RuSF2 (space group P2_1) by r2SCAN+rVV10 → formation energy per atom -1.45 eV per atom
Ti9Co8Sn3C6 (space group P4/mmm) by r2SCAN → formation energy per atom -0.59 eV per atom
Si2Sb3 (space group P-6m2) by r2SCAN+rVV10 → formation energy per atom 0.33 eV per atom
PtTi2O6 (space group Pnnm) by r2SCAN → formation energy per atom -2.41 eV per atom
Cs2Ag2SiF12 (space group C2/m) by r2SCAN → formation energy per atom -2.36 eV per atom
Ta2RhZn (space group P4/mmm) by r2SCAN → formation energy per atom -0.23 eV per atom
LiAlHO (space group P6_3/mmc) by r2SCAN+rVV10 → formation energy per atom -1.41 eV per atom
hafnium nitride (HfN) (space group R-3m) by PBEsol → formation energy per atom -1.87 eV per atom; vs expt.: HfN (Fm-3m): formation enthalpy -374 kJ/mol (298 K)
CaMgRh2O5 (space group P2_1/m) by r2SCAN → formation energy per atom -1.90 eV per atom
Cu2CSe3 (space group C2) by r2SCAN+rVV10 → formation energy per atom -0.04 eV per atom
Sc3WN5 (space group C2/m) by r2SCAN → formation energy per atom -1.59 eV per atom
Ag5GeVO7 (space group P2_1) by r2SCAN → formation energy per atom -1.07 eV per atom
Bi2NiO5 (space group P-1) by r2SCAN+U+rVV10 → formation energy per atom -1.17 eV per atom
ZnWSiN4 (space group P2_1) by r2SCAN → formation energy per atom -0.54 eV per atom
Cu5O4 (space group C2/m) by r2SCAN+U → formation energy per atom -0.68 eV per atom
ordered K0.75Li0.25Ge (space group Pnma) by r2SCAN → formation energy per atom -0.31 eV per atom
ScTaO3S (space group P-1) by r2SCAN+rVV10 → formation energy per atom -2.94 eV per atom
Ca4O3 (space group Pmm2) by r2SCAN → formation energy per atom -2.71 eV per atom
Bi2CuCoO6 (space group P2_1/c) by r2SCAN+U+rVV10 → formation energy per atom -1.16 eV per atom
SrCoO2 (space group Fdd2) by r2SCAN+U → formation energy per atom -2.08 eV per atom
Sc2Mo3Mn4Ga3C6 (space group P-62m) by r2SCAN → formation energy per atom -0.31 eV per atom
Sr2LaO3 (space group P-6m2) by r2SCAN → formation energy per atom -2.91 eV per atom
ZrV2O5 (space group C2/c) by r2SCAN+U → formation energy per atom -2.95 eV per atom
Mg2NiP2 (space group Cmmm) by r2SCAN+rVV10 → formation energy per atom -0.47 eV per atom
VSi4C5 (space group I-4) by PBEsol → formation energy per atom -0.03 eV per atom
BC6N (space group R3m) by r2SCAN → formation energy per atom -0.13 eV per atom
Zr6Ta2NbC2N7 (space group R3m) by r2SCAN → formation energy per atom -1.57 eV per atom
SrAlO2F (space group P1) by r2SCAN → formation energy per atom -3.55 eV per atom
Li3MnAl2NbO7 (space group Pc) by r2SCAN → formation energy per atom -2.68 eV per atom
CaTiVCoCu (space group P-3m1) by r2SCAN → formation energy per atom -0.17 eV per atom
Mo7B2 (space group P2_1/m) by r2SCAN → formation energy per atom -0.15 eV per atom
K3TlSc2S6 (space group C2/m) by HSE06 → formation energy per atom -1.49 eV per atom